Ga₃InSSe₃ in P3m1, #156, uniaxial [11̄00] strain of +3% by PET-MAD-S 1.6+D3(BJ) (machine-learned potential) → volume per atom 25 Å3/atom
Al₂O₆SrTi in R32, #155, P = 5 GPa by PBE+U → theoretical band-gap energy 1.9 eV
InN₄Sc₂Y in P4/mmm, #123 by DFT-PBEsol → shear modulus (VRH average) 125.4 GPa, modulus of elasticity (Hill average) 308.1 GPa, C11 360.5 GPa, C12 81.56 GPa, C13 117.0 GPa
monoclinic HfO₂, (001)-plane biaxial strain: -1.5% by HSE06@PBE → theoretical smallest direct gap 6.043 eV [observed: unstrained HfO2 (monoclinic, P21/c): smallest direct gap 5.61 eV (powder, 300 K, diffuse reflectance)]
GaN₄ScY₂ in P3m1, #156, P = 3 GPa by DFT-PBE → directional harmonic mean hole mass ⟨1/mh*⟩⁻¹ 0.878 m₀
Ir₃O₈Ru in C2/m, #12, [001], [100] shear strain component = +1.5% by DFT (r2SCAN) → mean nearest-neighbor separation 1.961 angstrom, shortest bond length from Ir to its first coordination sphere 1.954 angstrom, largest Ir–ligand distance in the first coordination shell 2.013 angstrom
Cu₆NiPt in Fm3̄m, #225 by PET-OMat-S (machine-learned potential) → shear modulus (VRH average) 57.56 GPa, modulus of elasticity (Hill average) 153.9 GPa, C11 196.9 GPa, C12 137.2 GPa, C44 89.14 GPa
C₆GeSi₃ in Cm, #8, (001)-plane biaxial strain: +1% by GFN1-xTB (tight binding) (remark: doubtful: it relaxed to a cell whose proportions differ from the given one's by over 8%) → electronic density of states near the Fermi level (within about 0.2 eV) 0.349 states/eV per atom, energy difference ΔE with respect to the unstrained lattice 1.372 meV atom⁻¹, average in-plane normal stress (+ tensile, − compressive) 2.165 GPa
FeMnNi₅Pt in Pmm2, #25 by PET-OMat-S (machine-learned potential) (remark: without LO-TO splitting) → highest Γ-point phonon frequency 267 cm^-1
ClI₂K₃ in P3̄m1, #164, (112̄0)-plane biaxial strain: -2.4% by DFT-PBEsol → volume per atom 37 Å3/atom
CsLaNbO₆Ti in F4̄3m, #216 by DFT-PBEsol → electronic density of states near the Fermi level (within about 0.2 eV) 0.224 states/eV per atom
Fe₅Ti₃ in Im3̄m, #229, (001)-plane biaxial strain: -3% by BLYP → net magnetization 0.5 μB/atom